Crystal, Symmetry, System, expt., Functional, Remark, Maximum zone-center phonon frequency (no LO-TO splitting) [cm-1]
boron phosphide, "P42/mnm, no. 136", -, "BP (zinc blende, F-43m): highest zone-centre phonon = 794 cm⁻¹ (300 K, Raman scattering)", r²SCAN, without LO-TO splitting, 862
InAlP2, "P-4m2, no. 115", "(001) biaxial strain, ε = +1%", -, r²SCAN, without LO-TO splitting, 408
CsLiSe, P42/mmc, -, -, PET-OMat-S (machine-learned potential), without LO-TO splitting, 172
Ti2RuZn, "P4/mmm, no. 123", +1% [001] uniaxial strain, -, PET-OMAD-S (machine-learned potential), without LO-TO splitting, 294
CdTiBr6, "R-3, no. 148", -, -, r²SCAN, without LO-TO splitting, 228
HfTi2Te6, "P-31m, no. 162", "(0001) biaxial strain, ε = -2%", -, r²SCAN+D3(BJ), without LO-TO splitting, 256
Sc2NbZn, "P4/mmm, no. 123", keeping the Sc2ZrZn lattice, -, HSE, without LO-TO splitting, 203
ZrTaFe2, "P4/mmm, no. 123", -, -, HSE, doubtful; without LO-TO splitting, 199
InGa2B2As5, "R3m, no. 160", -, -, PET-OMAD-S (machine-learned potential), without LO-TO splitting, 625
TaAlRu3, "Cmcm, no. 63", -, -, GGA-PBEsol, without LO-TO splitting, 338
AgPtCuAl, Pmmm, -, -, GGA-PBEsol, without LO-TO splitting, 255
Mg3Cd2HgTe6, "P3m1, no. 156", -, -, GGA-PBEsol, without LO-TO splitting, 270
GeBi2S4, "R-3m, no. 166", -, -, r²SCAN+rVV10, without LO-TO splitting, 277
KLa2NbO6, "C2/m, no. 12", "(010) biaxial strain, ε = -1.5%", -, r²SCAN, without LO-TO splitting, 809
cobalt monoboride, "Pnma, no. 62", "(001) biaxial strain, ε = -1.6%", -, HSE, without LO-TO splitting, 768
CaCu2AgZn2, "P-3m1, no. 164", -, -, HSE03, without LO-TO splitting, 190
Cu2GaZn3, "P-4m2, no. 115", -, -, MACE-MPA-0 (machine-learned potential), without LO-TO splitting, 198
Ca4Ir2Pt2C3N, "Fmmm, no. 69", keeping the Sr4Ir2Pt2C3N lattice, -, PET-OMat-S (machine-learned potential), without LO-TO splitting, 923
ZnAlPS, R3m, -, -, PET-OMAD-S (machine-learned potential), without LO-TO splitting, 453
silver perrhenate, "I-4, no. 82", -, "AgReO4 (I41/a): highest zone-centre phonon = 943 cm⁻¹ (powder, Raman)", GGA-PBEsol, without LO-TO splitting, 962
platinum(II) sulfide, "P42/mmc, no. 131", sheared by +1.5% between the [110] and [001] axes, -, GFN1-xTB (tight binding), doubtful: it relaxed to a cell whose proportions differ from the given one's by over 8%; without LO-TO splitting, 370
CuC4N3, Ima2, on the lattice of AgC4N3, -, HSE06+D3, without LO-TO splitting, 2322
BeCd2Se3, P3m1, -, -, r²SCAN, without LO-TO splitting, 547
Ag2CdSiO4, I-42m, -, -, SevenNet-0 (machine-learned potential), without LO-TO splitting, 801